Crystal & Space group & System & Method & Remark & Result & measured \\
\hline
Cd3Se2Te & No. 36 & +2% biaxial strain in the (010) plane & DFT-PBEsol & - & lattice parameter a 4.489 Å; b-axis lattice constant 23.32 Å; c-axis length 7.063 Å; mass density 5.595 g/cm^3; nearest-neighbor distance averaged over all atoms 2.685 Å; shortest Cd–neighbor distance in the first coordination shell 2.659 Å & - \\
niobium phosphide & No. 109 & -0.75% biaxial strain in the (100) plane & DFT-PBE & - & strain energy per atom 1.691 meV/atom; avg. in-plane stress (+ = tension) -2.254 GPa & - \\
Hf3ZrSe8 & I-42m & - & DFT (LDA) & - & theoretical lowest direct bandgap 0.653 eV & - \\
Ag6InSn & P4/mmm & -1.5% biaxial strain in the (001) plane & DFT-PBEsol & - & density of electronic states g(E) within roughly 0.2 eV on either side of the Fermi level 0.297 states/eV per atom; avg. in-plane stress (+ = tension) -1.079 GPa & - \\
trigonal tellurium & No. 152 & -1.5% biaxial strain in the (10-10) plane & DFT (LDA) & - & strain energy per atom 3.476 meV/atom; avg. in-plane stress (+ = tension) -1.185 GPa & - \\
TiGeO4 & Cmmm & +0.8% biaxial strain in the (001) plane & GW (G0W0@PBE) & - & theoretical band gap 2.77 eV & - \\
CdF3H3Si & No. 47 & - & DFT-PBE & - & volume per atom 14.7 Å3/atom & - \\
GeSb2Se2Te2 & No. 160 & - & rVV10 & without LO-TO splitting & top zone-centre optical mode 182 1/cm & - \\
AlB3N2P2 & No. 156 & - & rev-vdW-DF2 & - & volume per atom 13.8 Å3/atom & - \\
Ba2HfO6Pb & No. 225 & - & DFT-PBE & - & electron band mass 0.31 m₀ & - \\
Ba2O6SnZr & No. 123 & - & r2SCAN+rVV10 & - & theoretical band gap 2.55 eV & BaZr0.5Sn0.5O3 (alloy, Pm-3m): band gap 4.2 eV (UV-vis diffuse reflectance at room temperature) \\
yttrium fluoride & No. 221 & - & DFT-PBE & - & mass density 2.892 g/cm^3; nearest-neighbor distance averaged over all atoms 2.188 Å; lattice parameter a 4.376 Å; mean distance d_avg of the 6 nearest atoms from the Y site 2.188 Å & YF3 (Pnma): density 5.07 g/cm³ \\
Al2O6ScY & No. 14 & - & LAK & - & hole effective mass (harmonic mean over directions) 1.292 m₀ & - \\
Al4GaInP6 & No. 21 & +0.75% uniaxial strain along [010] & DFT-PBEsol & - & theoretical lowest direct bandgap 1.456 eV & - \\
FeNbZn2 & No. 123 & - & PET-OMat-S (machine-learned potential) & - & shear modulus (VRH average) 51.60 GPa; modulus of elasticity (Hill average) 136.2 GPa; elastic modulus C11 199.2 GPa; elastic modulus C12 80.50 GPa; elastic modulus C13 104.2 GPa; elastic modulus C33 158.8 GPa & - \\
GeO4Sn2Zn & No. 8 & +2.4% biaxial strain in the (100) plane & DFT-PBE & - & strain energy per atom 6.270 meV/atom; avg. in-plane stress (+ = tension) 2.498 GPa & - \\